Calculations on CsRb2MgI5 [Immm] with DFT (PBEsol) yield an E_form of -1.53 eV per atom.
Calculations on MgTiNi₂ [No. 225] with r2SCAN-L yield an E_form of -0.30 eV per atom.
Calculations on TiTaMo₂O₆ [No. 146] with WC (remark: doubtful: it includes the strain energy of another functional's geometry) yield an E_form of -2.33 eV per atom.
With SOGGA, we obtain for HfRu₃N₄ [No. 221] an E_form of -0.04 eV per atom.
With DFT (r2SCAN), we obtain for FePt [No. 129] (remark: doubtful: it relaxed to a cell whose proportions differ from the given one's by over 8%) an E_form of -0.22 eV per atom. Measurements on FePt (P4/mmm) find a formation enthalpy of -46 kJ/mol (high-temperature direct synthesis calorimetry).
With PBEsol+D3(BJ), we obtain for RbSbTe₂ [No. 160] (remark: doubtful: it includes the strain energy of another functional's geometry) an E_form of -0.46 eV per atom.
Calculations on CsLi2Cl2I [P21/m] with hybrid DFT (HSE06) yield an E_form of -1.84 eV per atom.
Calculations on ordered LiAlSe₀.₅Te₁.₅ [No. 5] with DFT (r2SCAN) yield an E_form of -0.95 eV per atom.
Calculations on Y2PdGa [Amm2] with SCAN yield an E_form of -0.88 eV per atom.
With RPA@r2SCAN, we obtain for RbPbIrH₆ [No. 156] an E_form of -0.09 eV per atom.
With DFT (PBEsol), we obtain for ordered Ga₀.₆₂₅Sc₀.₃₇₅N [No. 156] an E_form of -0.97 eV per atom.
With DFT (PBEsol), we obtain for YSc3As3S [Amm2] an E_form of -1.62 eV per atom.
Calculations on ZrTiNi2Cu2In2 [P-4m2] with DFT (r2SCAN) yield an E_form of -0.33 eV per atom.
Calculations on ordered HfSnTe₁.₅S₂.₅ [No. 1] with HSE06+D3(BJ) (remark: doubtful: it includes the strain energy of another functional's geometry) yield an E_form of -0.91 eV per atom.
Calculations on K₂MgGeO₄ [No. 82] with optPBE-vdW yield an E_form of -2.23 eV per atom.
With DFT (PBEsol), we obtain for ordered AgZnInTe₀.₅Se₂.₅ [No. 1] an E_form of -0.42 eV per atom.
With DFT (LDA), we obtain for chalcopyrite BeSiN₂ [No. 122] an E_form of -1.58 eV per atom.
Calculations on AuSb [No. 194] with DFT (r2SCAN) yield an E_form of 0.01 eV per atom.
Calculations on KLi₂Bi [No. 59] with hybrid DFT (HSE06) yield an E_form of -0.58 eV per atom.
Calculations on Sc₆AlSn [No. 123] with DFT (PBEsol) yield an E_form of -0.37 eV per atom.
With optB88-vdW, we obtain for TiMoGe [No. 59] (remark: doubtful: it includes the strain energy of another functional's geometry) an E_form of -0.33 eV per atom.
With DFT (PBEsol), we obtain for RhPt₂Zn₃ [No. 123] an E_form of -0.51 eV per atom.
Calculations on CdHgZn₅Se₇ [No. 160] with DFT (r2SCAN) yield an E_form of -0.73 eV per atom.
Calculations on V2Co3Ni [Cmmm] with MS-PBEl yield an E_form of -0.15 eV per atom.
Calculations on SrGeSSe [No. 123] with PET-MAD-S 1.6 (machine-learned potential) yield an E_form of -1.21 eV per atom.
With N12, we obtain for HgZn3Se2Te2 [P3m1] an E_form of -0.38 eV per atom.
With MACE-MPA-0+D3(BJ) (machine-learned potential), we obtain for double perovskite Ba₂InTaO₆ an E_form of -2.91 eV per atom.
Calculations on ScNi₄Cu [No. 216] with DFT (LDA) yield an E_form of -0.33 eV per atom.
Calculations on GaGeSb [R-3m] with PBEsol+D3(BJ) (remark: doubtful: it includes the strain energy of another functional's geometry) yield an E_form of 0.04 eV per atom.
Calculations on TlCoF₆ [No. 148] with AM05 (remark: doubtful: it includes the strain energy of another functional's geometry) yield an E_form of -1.71 eV per atom.
With AM05, we obtain for Cd3S2Se [C2/c] (remark: doubtful: it includes the strain energy of another functional's geometry) an E_form of -0.45 eV per atom.
Calculations on La₂AgP₂O [No. 12] with r2SCAN+D3(BJ)-ATM yield an E_form of -1.90 eV per atom.